First-principles data

Experiment gives unstrained SrO (Fm-3m) a volume of 14.99 Å³/atom (diffraction). rigid-ion Morse (force field) predicts that rocksalt SrO (space group Fm-3m, cubic) (biaxially strained by +2% in the (110) plane) has a volume per atom of 17.5 Å^3/atom.
PBEsol predicts that CsNa2AsO4 (space group I-42m) has a volume per atom of 16.8 Å^3/atom.
MACE-MPA-0 (machine-learned potential) gives quaternary Heusler CrFeCoGe (space group F-43m) (+1.6% biaxial strain in the (001) plane) a volume per atom of 11.8 Å^3/atom.
PBEsol gives Ti4O5 (space group I4/m) (-2% biaxial strain in the (001) plane) a volume per atom of 9.5 Å^3/atom.
Experimentally, KNbSe2 (P63/mmc) has a volume of 22.34 Å³/atom (diffraction). HSE06 gives KNbSe$_{2}$ (space group P6$_{3}$/mmc, hexagonal) a volume per atom of 22.6 Å^3/atom.
LDA gives Sr$_{4}$Au$_{3}$Sb (space group I4/mmm, tetragonal) a volume per atom of 26.9 Å^3/atom.
r2SCAN predicts that NbMoF$_{6}$ (space group Fm-3m, cubic) has a volume per atom of 17.4 Å^3/atom.
PBEsol gives FeS$_{2}$I (space group C2/m, monoclinic) a volume per atom of 19.4 Å^3/atom.
PBEsol gives LaAu$_{4}$Pb$_{3}$ (space group P4/mmm, tetragonal) a volume per atom of 24.8 Å^3/atom.
PET-OMat-S (machine-learned potential) gives V$_{3}$Si$_{5}$C$_{8}$ (space group P3m1, trigonal) a volume per atom of 11.0 Å^3/atom.
PBEsol predicts that Zr3Cr2C2N3 (space group R3m) has a volume per atom of 10.8 Å^3/atom.
When C4H6N4O4 (R-3) at ambient pressure is measured, the volume is 9.41 Å³/atom (293 K, diffraction). HSE06+D3(BJ) predicts that C$_{4}$H$_{6}$N$_{4}$O$_{4}$ (space group R-3, rhombohedral) (under 6 GPa) has a volume per atom of 7.6 Å^3/atom.
GFN1-xTB (tight binding) gives Nb6W (space group C2/m) a volume per atom of 18.4 Å^3/atom.
PBEsol predicts that MgSc2GeN4 (space group I-42m) (-1% uniaxial strain along [100]) has a volume per atom of 13.1 Å^3/atom.
r2SCAN+D3(BJ) gives 1T-NbS$_{2}$ a volume per atom of 19.2 Å^3/atom.
r2SCAN+D3(BJ) predicts that C2H4N2S2 (space group P21/c) has a volume per atom of 12.1 Å^3/atom.